r2SCAN run on monoclinic Sc3SeS3 (#9) finished: magnetization M = 0.0 μB per atom
HSE06 run on GaAl4As5 (I-4) finished: calculated minimum direct band gap = 2.53 eV, calculated band gap including spin-orbit coupling = 1.98 eV, ρ = 4.00 g cm⁻³, decomposition energy ΔE_d (compound minus competing phases) = 2 meV/atom
r2SCAN run on hexagonal Ta2P (#194) finished: magnetization M = 0.0 μB per atom
r2SCAN run on monoclinic AgNi4O5 (#12) finished: modulus of elasticity in shear = 60 GPa, modulus of elasticity in tension = 162 GPa
first-order quasi-harmonic phonons in HSE06 (with r2SCAN's k-mesh correction) run on monoclinic BaY2Si3O10 (#11) finished: HSE06 volume at 300 K including vibrational effects = 13.75 Å³ per atom, proportion of the positive thermal expansion contribution cancelled by negative-Grüneisen phonons at 300 K in HSE06 = 5 %; vs expt.: volume 13.51 Å³/atom (293 K, diffraction)
r2SCAN run on monoclinic Ti4GeSi3 (#11), (100) surface finished: work function φ = 3.9 eV
r2SCAN+rVV10 run on orthorhombic HgSn8 (#25) finished: formation energy from the elements = 0.1 eV per atom
r2SCAN run on orthorhombic Ca8MgNiPtCd (#44) finished: modulus of elasticity in shear = 13 GPa, modulus of elasticity in tension = 33 GPa
r2SCAN run on tetragonal KLaW2O8 (potassium lanthanum tungstate) (#82), (112) surface finished: surface energy σ = 0.5 J m⁻²
r2SCAN run on cubic Dy2RhAg (#225), (110) surface finished: work function φ = 3.3 eV
r2SCAN run on Na16Ga4GeTe12 (I23) finished: magnetization M = 0.0 μB per atom
r2SCAN run on hexagonal Sc3N2S (#194) finished: ρ = 4.05 g cm⁻³, decomposition energy ΔE_d (compound minus competing phases) = 21 meV/atom, energy of cohesion = 6.24 eV per atom, density of states at the Fermi level = 0.21 per eV per atom